optB88-vdW predicts that Pt2GeSi in P21/m, #11 (at the lattice parameters of Ni2GeSi) has a calculated band-gap energy of 0.00 eV.
WC gives TiTaNbAl9 in Fmm2 a calculated band-gap energy of 0.00 eV.
HSE06@PBE gives Al3GaN4 in P3m1 (+1.5% shear strain between [1-100] and [0001]) a calculated band-gap energy of 4.45 eV. As measured, Al0.75Ga0.25N (alloy, wurtzite, P63mc) has a band gap of 5.25 eV (film, 300 K, deep-UV photoluminescence).
PBE predicts that Ru2Cl3Br3 in Amm2, #38 (+0.8% equibiaxial strain in (001)) has a calculated band-gap energy of 0.00 eV.
optB88-vdW gives Tl2SbBi in P4/mmm, #123 a calculated band-gap energy of 0.00 eV.
HSE06@PBE predicts that a 2D slab of MoSSe (in-plane uniaxial ε = +1.6%, ⊥ shortest lattice translation) has a calculated band-gap energy of 2.18 eV.
GW (G₀W₀@PBEsol) gives PtTiSi in F-43m, #216 (+0.5% axial strain in the [001] direction) a calculated band-gap energy of 1.25 eV.
LDA+U gives BaPbTiO4 in I4mm a calculated band-gap energy of 1.86 eV.
PBE gives Zr2SnPtS8 in C2/m (+1.2% biaxial strain in the (100) plane) a calculated band-gap energy of 0.59 eV.
PBEsol predicts that HfTi3O8 in Cmmm (+1.5% biaxial strain in the (100) plane) has a calculated band-gap energy of 1.92 eV.
PBEsol predicts that ZnCdMg2O4 in P4mm, #99 (+1.6% strain along [110], no Poisson relaxation) has a calculated band-gap energy of 0.62 eV.
r²SCAN gives SrPd2Sb2 in I4/mmm (on the lattice of SrPd2Ge2) a calculated band-gap energy of 0.00 eV. As measured, unstrained SrPd2Sb2 (ThCr2Si2 type, I4/mmm) has a band gap of 0 eV (a metal, no gap).
HSE06@PBE predicts that Al8Te4Se3S in P3m1, #156 has a calculated band-gap energy of 1.58 eV.
PBE predicts that Zr3HfO8 in Amm2, #38 (+1.5% equibiaxial strain in (001)) has a calculated band-gap energy of 3.83 eV.
PW91 gives ReWV2Zr2 in C2/m, #12 a calculated band-gap energy of 0.00 eV.
LDA gives ZnSn3O4 in Pmm2, #25 (+3% equibiaxial strain in (001)) a calculated band-gap energy of 0.95 eV.
GLLB-SC predicts that ZnMgF4 in I41/amd, #141 has a calculated band-gap energy of 8.00 eV.
WC gives Mo6TlSe8 in R-3 a calculated band-gap energy of 0.00 eV. In the lab, Mo6TlSe8 (R-3) shows a band gap of 0 eV (Chevrel, PbMo6S8 type, a metal, no gap).
rev-vdW-DF2 predicts that GeSc2Sb2Te7 in P-3m1, #164 has a calculated band-gap energy of 0.00 eV.
rev-vdW-DF2 predicts that CrPC in R-3m, #166 (P = 1 GPa) has a calculated band-gap energy of 0.00 eV.
PBE+D3 predicts that SnZn2GeN4 in Pc, #7 (-1% equibiaxial strain in (010)) has a calculated band-gap energy of 0.88 eV.
optB88-vdW predicts that W3MoSe6Te2 in Pmm2 (+1.8% shear strain between [010] and [001]) has a calculated band-gap energy of 0.75 eV.
r²SCAN gives AlCe3 in Pm-3m, #221 a calculated band-gap energy of 0.00 eV. Experimentally, AlCe3 (α, Ni3Sn type, P63/mmc) has a band gap of 0 eV (a metal, no gap).
HSE06@PBE predicts that ZrGe2SiO8 in C2, #5 (+3% equibiaxial strain in (001)) has a calculated band-gap energy of 6.28 eV.
HSE06@PBE gives AlGaAsSb in R3m, #160 (-0.8% equibiaxial strain in (0001)) a calculated band-gap energy of 0.90 eV.
GW (G₀W₀@PBE) predicts that hexagonal La2O3 in P-3m1 has a calculated band-gap energy of 5.37 eV. As measured, La2O3 (P-3m1) has a band gap of 5.9 eV.
LDA predicts that MoSTe in R3m, #160 (+1.5% equibiaxial strain in (0001)) has a calculated band-gap energy of 0.29 eV.
LDA predicts that Na2PtVO4 in C2/m has a calculated band-gap energy of 0.00 eV.
PBE predicts that Zr2SrBaO6 in Fm-3m, #225 (at the lattice parameters of BaSrTi2O6) has a calculated band-gap energy of 3.51 eV.
LDA gives PbSiP2 in P3m1 (-0.5% biaxial strain in the (0001) plane) a calculated band-gap energy of 0.00 eV.
PBE gives SnGeO4 in Pmn21, #31 (shear strain of +1.12% between the [001] and [100] directions) a calculated band-gap energy of 0.67 eV.
HSE06 gives gallium(III) nitride in P63/mmc, #194 a calculated band-gap energy of 2.43 eV. Measurements on GaN (adamantine) find a band gap of 3.4 eV (300 K).